DFT results

Co2Fe (I4/mmm) by GGA-PBEsol → magnetization M 1.87 μ_B/atom
aluminum (Fm-3m) by GGA-PBEsol → mean atomic volume 16.2 Å³/atom [measured: volume = 16.60 Å³/atom (diffraction)]